The (11-20) facet of Rb2LiFeF6 in P-3m1, trigonal (6.1 Å slab) was studied in PBEsol, where its IP equals 5.7 eV. Within HSE06@PBE, the (11-20) facet of cesium hexafluorostannate(IV) in P-3m1, trigonal (12.6 Å slab) is found to have an IP of 9.8 eV. Within r2SCAN, a two-dimensional (2D) nanosheet of HfZrSnSe2S4 (remark: doubtful) is found to have an IP of 6.4 eV. Within PBEsol, a (110) surface slab of cadmium(II) telluride (around 9 angstroms thick, outermost tellurium swapped out for selenium) is found to have an IP of 5.5 eV. The (010) facet of Sc2InGaN4 in P21/m, monoclinic (6.3 Å slab) was studied in r2SCAN, where its IP equals 4.3 eV. A (001) film of KF (about 14 Å thick, with Rb for the outermost K) was studied in LDA, where its IP equals 5.8 eV. Within HSE06, a two-dimensional (2D) nanosheet of Hf2TiSnS8 in P2/m, monoclinic (2 layers thick) is found to have an IP of 6.9 eV. The (100) facet of B3N2As in Imm2, orthorhombic (7.1 Å slab) was studied in LDA, where its IP equals 5.8 eV. Within PBEsol, a (001) surface slab of magnesium monoxide (ca. 10 Å thick) is found to have an IP of 5.3 eV. A two-dimensional (2D) nanosheet of 3R-tungsten(IV) sulfide in R3m, rhombohedral (2 layers thick) was studied in rSCAN (remark: doubtful), where its IP equals 5.4 eV. Measurements on WS2 (R3m) find an ionisation energy of 5.74 eV (film, 1 layer). A two-dimensional (2D) nanosheet of HfSSe in C2/m, monoclinic (1-layer slab) was studied in r2SCAN+D3(BJ), where its IP equals 6.2 eV. A two-dimensional (2D) nanosheet of BiSb3Se4Te2 was studied in r2SCAN+D3(BJ), where its IP equals 5.8 eV. The (11-20) surface of Al2CTe in R3m (5.4 Å film) was studied in PBEsol, where its IP equals 4.4 eV. Within PBE, the (111) facet of cuprite dicopper oxide (7.5 Å slab) is found to have an IP of 4.9 eV. As measured, it has an ionisation energy of 5.54 eV (cuprite, simple cubic, (111) face, 300 K, photoemission with 6 eV laser light). The (0001) facet of phenacite-type trigermanium tetranitride (6.2 Å slab) was studied in PBE, where its IP equals 6.2 eV. Within PBE, the (11-20) facet of thallium bismuth disulfide in R-3m, rhombohedral (8.3 Å slab) is found to have an IP of 4.8 eV.